stibiocolumbite (NbSbO4) by PBE0 -> volume per atom 13.7 Å³ per atom; vs observed: volume = 13.47 Å³/atom (diffraction)
aurous iodide (P4_2/ncm) by HSE06+D3 -> volume per atom 31.0 Å³ per atom; vs observed: volume = 32.48 Å³/atom (diffraction)